First-principles data

At the r2SCAN level, Ca2GeS3 (C2/c, No. 15) shows an energy at which optical absorption first reaches 10 per micrometre of 2.721 eV, a power reflection coefficient at 589 nm of 24.47 %, a n(589 nm) of 2.958, a 589 nm extinction coefficient of 0.000, a n(193 nm) of 1.480 and a 193 nm extinction coefficient of 1.719.
At the PET-OMat-S (machine-learned potential) level, Cr9Ir (C2/m, No. 12) (remark: without LO-TO splitting) shows a top zone-centre optical mode of 306 1/cm.
At the r2SCAN+rVV10 level, Rb2AsGeH (P2_1/m, No. 11) shows an a-axis length of 6.640 Å, a lattice parameter b of 3.984 Å, a lattice parameter c of 10.71 Å, a density ρ of 3.811 g/cm³, an average nearest-neighbour interatomic distance of 2.281 Å and a ∠(a, c) of the conventional cell of 100.8 degrees.
According to r2SCAN, Ti2MnAu9 (P4/mmm, No. 123) has a magnetic moment per atom of 0.67 μB/atom.
At the r2SCAN level, Y3VO6 (R3, No. 146) shows an average volume per atom of 13.2 Å³/atom.
According to PET-MAD-S 1.6 (machine-learned potential), ZrInSn (Cmcm) has a compression modulus of 82 GPa.
At the PET-OMat-S (machine-learned potential) level, TiTcNiAl (F-43m, No. 216) shows a compression modulus of 176 GPa.
At the PBEsol level, Co3Ni2Cu2 (R3m, No. 160) shows a mean density of states in a window of roughly ±0.2 eV centred on EF of 0.910 states/eV per atom, a spin polarization ratio near the Fermi energy of -63.74 % and a maximum local spin moment of 1.611 μB.
According to PET-MAD-S 1.6 (machine-learned potential), Sn6SSe2Te3 (C2/m, No. 12) has a lowest optical phonon frequency at Γ (imaginary shown as negative) of -51.53 1/cm.
According to vdW-DF-cx, C16H4I4Sb4 (P-1, No. 2) (at 1.5 GPa) has a mean density of states in a window of roughly ±0.4 eV centred on EF of 0.063 states/eV per atom.
According to PBEsol, Mg2SnGeP4 (I-4, No. 82) has an E_f of -0.29 eV per atom.
At the PBEsol level, CoIr4Zn (P4/mmm, No. 123) shows a compression modulus of 286 GPa.
At the SevenNet-l3i5+D3(BJ) (machine-learned potential) level, tetragonal SnTiO3 (remark: without LO-TO splitting) shows a top zone-centre optical mode of 795 1/cm. Experiment gives SnTiO3 (R-3) a highest zone-centre phonon of 706 cm⁻¹ (powder, 300 K, Raman).
According to CHGNet 0.3.0 (machine-learned potential), Fe2Co3 (P3m1) (-1% uniaxial strain along [0001]) has an energy relative to the unstrained structure of 0.353 meV atom⁻¹ and a uniaxial normal stress (compression negative) of -1.071 GPa.
According to r2SCAN, TiMoAs2 (Pmc2_1, No. 26) (-1% uniaxial strain parallel to [001]) has a distance from Ti to its farthest first-shell neighbor of 2.953 Å and a mean strain normal to the load axis of 0.312 %.
According to AM05, Mg4Ag3 (I4/mmm) (remark: doubtful: it includes the strain energy of another functional's geometry) has an E_f of -0.21 eV per atom.
At the DD-RSH-CAM level, Ba2GaO3Br (P4/nmm, No. 129) shows a computed bandgap energy of 4.53 eV.
According to rev-vdW-DF2, Pt3NiSe8 (R-3m, No. 166) has an average volume per atom of 21.8 Å³/atom.
According to r2SCAN, PdCu2Sn4 (C2/m) has a computed bandgap energy of 0.00 eV.
At the PBEsol level, InCuAl2O4 (P-6m2, No. 187) (-2.25% uniaxial strain parallel to [11-20]) shows an a-axis length of 2.877 Å, a lattice parameter c of 12.10 Å, a density ρ of 5.755 g/cm³, an average nearest-neighbour interatomic distance of 1.929 Å, a minimum first-shell distance around Al of 1.901 Å and a distance from Al to its farthest first-shell neighbor of 1.937 Å.
At the TPSS level, Co2NiCu3 (P3m1, No. 156) shows a magnetic moment per atom of 0.64 μB/atom.
According to HSE06, Cs2CaZn2S4 (C2/m, No. 12) has an E_f of -1.39 eV per atom.
According to PBEsol, Au3In2 (P-3m1, No. 164) has a computed bandgap energy of 0.00 eV.
According to PET-OMat-S (machine-learned potential), KAgPtF6 (P312, No. 149) (ε_biax = -1% in the (0001) plane) has an average volume per atom of 18.6 Å³/atom.